Simulation summary

Formula; Space group; Case; Functional; Shear modulus μ [GPa]; Elastic modulus [GPa]; lab value
tetragonal LuTaRu4Sn2; P4/mmm; -; DFT (r2SCAN); 116; 293; -
trigonal SrSn2Sb2As4; P-3m1; -; DFT (r2SCAN); 32; 75; -
orthorhombic Ti4MoNi3; Cmmm; -; DFT (r2SCAN); 51.1; 139; -
trigonal Fe2Co3Si; P-3m1; -; DFT (r2SCAN); 122; 307; -
cubic TiSe2; Fd-3m; -; r2SCAN+rVV10; 29; 72; -
monoclinic Al2SiO5; C2/c; -; DFT (r2SCAN); 156; 390; Al2SiO5 (sillimanite, Pnma): shear modulus 91.5 GPa (single crystal, 298 K, isotropic average), Young's modulus 235.9 GPa
rhombohedral Fe6Ni2Al; R-3; -; DFT (r2SCAN); 79; 206; -
hexagonal CoTe; P6_3/mmc; -; DFT (r2SCAN); 45; 114; -
hexagonal BaNi2Pd3; P6/mmm; -; DFT (r2SCAN); 45; 120; -
cubic BiOF; P2_13; -; DFT (r2SCAN); 25; 61; -
orthorhombic ordered Cs0.4K0.2Li0.4I; Pnma; -; DFT (r2SCAN); 4; 11; -
tetragonal NaCa2Se; P4/nmm; -; DFT (r2SCAN); 15.4; 37.6; -
tetragonal RaTl2GePo4; P-42_1c; -; DFT (r2SCAN); 9; 23; -
tetragonal Ag2CdGeTe4; P-42_1m; -; r2SCAN+rVV10; 13; 36; -
tetragonal Rb2KZrSeIF4; I4mm; -; DFT (r2SCAN); 9; 24; -
monoclinic Nb5Mn4Pd; C2; -; DFT (r2SCAN); 86; 216; -
orthorhombic Li2FeF4; Cmmm; -; r2SCAN+U; 25; 69; -
triclinic Ca2Hf5O12; P-1; -; DFT (r2SCAN); 70; 183; -
hexagonal Lu2Co15Ru2; P6_3/mmc; -; DFT (r2SCAN); 76; 198; -
NaSbO3; Cmcm; -; DFT (r2SCAN); 56; 141; -
monoclinic InNb2O6; C2/m; -; DFT (r2SCAN); 51; 128; -
tetragonal ZnBeSe2; I-42d; -; DFT (r2SCAN); 41; 104; -
trigonal NiScGa2S5; P3m1; -; r2SCAN+rVV10; 27; 67; -
LaNdCo3; Cmc21; -; DFT (r2SCAN); 19; 53; -
monoclinic Ga3MoO6; Cm; -; r2SCAN+U; 67; 178; -
WC-type MoN; P-6m2; -; DFT (r2SCAN); 180.1; 465; MoN (P63mc): shear modulus 190 GPa (ultrasonic sound velocities)
trigonal AgGeAsO6; P312; -; DFT (r2SCAN); 84; 214; -
orthorhombic MnFe4IrGa2; Pmm2; -; DFT (r2SCAN); 46; 126; -
orthorhombic Cr4AlB4; Immm; spin polarization neglected; DFT (r2SCAN); 220; 519; -
monoclinic MnFeF6; C2/c; -; r2SCAN+U; 32; 70; -
tetragonal AgTiF6; P4/m; -; r2SCAN+rVV10; 14; 38; -
tetragonal Ac2FeAlO6; P4/mbm; -; r2SCAN+U; 107; 271; -